First-principles data

With r²SCAN+U, we obtain for Ru$_{2}$VO$_{5}$ (space group P$\bar{1}$, no. 2) a volume per atom of 11.4 Å³/atom.
With r²SCAN+rVV10, we obtain for FeNi$_{2}$Bi (space group Pmna, no. 53) a volume per atom of 17.3 Å³/atom.
With r²SCAN+U, we obtain for MnNiO6Ti2 (space group R3, no. 146) a volume per atom of 10.5 Å³/atom.
With r²SCAN+U, we obtain for CdFeMg2O24Sb8 (space group Pmmm) a volume per atom of 11.6 Å³/atom.
Calculations on PtGaAl (space group Cmce, no. 64) with DFT (r2SCAN) yield a volume per atom of 16.8 Å³/atom.
Calculations on V3PdSb3 (space group Cm) with r²SCAN+rVV10 yield a volume per atom of 20.4 Å³/atom.
Calculations on Cs$_{2}$OsO$_{5}$ (space group Fmm2, no. 42) (NSP calculation) with DFT (r2SCAN) yield a volume per atom of 24.2 Å³/atom.
Calculations on YbSiBr$_{6}$ (space group P$\bar{3}$, no. 147) with r²SCAN+rVV10 yield a volume per atom of 35.8 Å³/atom.
Calculations on Cu$_{5}$Si$_{2}$S (space group P$\bar{1}$, no. 2) with DFT (r2SCAN) yield a volume per atom of 14.4 Å³/atom.
With r²SCANh, we obtain for PbTa4O11 (space group P2/c) a volume per atom of 12.7 Å³/atom. Experiment gives PbTa4O11 (R3) a volume of 12.94 Å³/atom (diffraction).
With DFT (r2SCAN), we obtain for Cs$_{2}$SiH$_{6}$ (space group Fm$\bar{3}$m, no. 225) a volume per atom of 17.2 Å³/atom.
Calculations on AlSe (space group P63/mmc) (no spin) with r²SCAN+rVV10 yield a volume per atom of 25.0 Å³/atom.